DFT results

Task: estimate the DFT-HSE06 result for Sr2MgH6 in P-3m1 (+2% uniaxial strain along [11-20]) (remark: doubtful).
Answer: mean electron mass 0.39 m_e

Q: What does DFT-r2SCAN give for Rh4PtNi in Pm?
A: The density of states within about 0.4 eV of the Fermi level is 1.272 states/eV per atom, the spin polarisation near the Fermi level is -9.22 % and the largest spin moment on one atom is 1.087 μB.

Q: What does DFT-PBEsol give for B2 ScP?
A: The volume is 16.9 Å³/atom.
In experiments on ScP (Fm-3m), the volume is 18.74 Å³/atom (diffraction).

Q: What does DFT-r2SCAN give for TiNb2Ir4Al in R-3m?
A: The theoretical band gap is 0.00 eV.